Simulation summary

| crystal | symmetry | system | measured | theory | result |
|---|---|---|---|---|---|
| (010) monoclinic HfO$_{2}$ surface | - | 5.1 Å slab | bulk HfO2 (monoclinic, P21/c): smallest direct gap = 5.61 eV (powder, 300 K, diffuse reflectance) | DFT-PBEsol | computed minimum direct band gap 2.072 eV |
| SnWTe$_{4}$ | #187 | Sb$_{\mathrm{Te}}$ defect (next to 3 W), 6.25% Sb substitution | - | rev-vdW-DF2 | density of states within about 0.4 eV of the Fermi energy 0.509 states/eV per atom |